We ran HSE06 on NaLaS2 (space group R-3m) and found that its computed least direct gap is 3.81 eV and its computed band gap with spin-orbit coupling is 3.33 eV.

When NaMnIn2Cl5 (space group Cmc21) is calculated with r2SCAN+U+rVV10, the computed least direct gap is 2.69 eV.

We ran HSE06 on TlNiFe2Cl8 (space group Cm) and found that its computed least direct gap is 1.52 eV and its computed band gap with spin-orbit coupling is 1.48 eV.

When Cs3LaCe2Te6 (space group C2/m) is calculated with HSE06, the computed least direct gap is 2.59 eV.

Experimentally, CsCdCl3 (P63/mmc) has an optical gap of 4.75 eV (optical absorption). When cubic CsCdCl3 (space group Pm-3m) is calculated with HSE06, the computed least direct gap is 3.83 eV and the computed band gap with spin-orbit coupling is 3.17 eV.

We ran HSE06 on Lu2PoO2 (space group I4/mmm) and found that its computed least direct gap is 2.18 eV, its computed band gap with spin-orbit coupling is 0.67 eV and its computed least direct gap with spin-orbit coupling is 1.39 eV.

When rhombohedral YInS2 (space group R3m, #160) is calculated with HSE06, the computed least direct gap is 2.53 eV and the computed band gap with spin-orbit coupling is 1.46 eV.

We ran HSE06 on trigonal LiPdIrF6 (space group P-31c, #163) and found that its computed least direct gap is 2.54 eV.

When orthorhombic BaH2At (space group Fmmm, #69) is calculated with r2SCAN+rVV10, the computed least direct gap is 3.31 eV, the computed band gap with spin-orbit coupling is 2.84 eV and the computed least direct gap with spin-orbit coupling is 2.88 eV.

When orthorhombic ordered CaTe0.75Se0.25 (space group Cmmm, #65) is calculated with r2SCAN+rVV10, the computed least direct gap is 1.86 eV and the computed band gap with spin-orbit coupling is 1.62 eV.

We ran HSE06 on orthorhombic CsCuPaTe3 (space group Cmcm, #63) and found that its computed least direct gap is 1.82 eV.

We ran HSE06 on KRhP4O12 (space group C2/m) and found that its computed least direct gap is 4.07 eV and its computed band gap with spin-orbit coupling is 4.04 eV.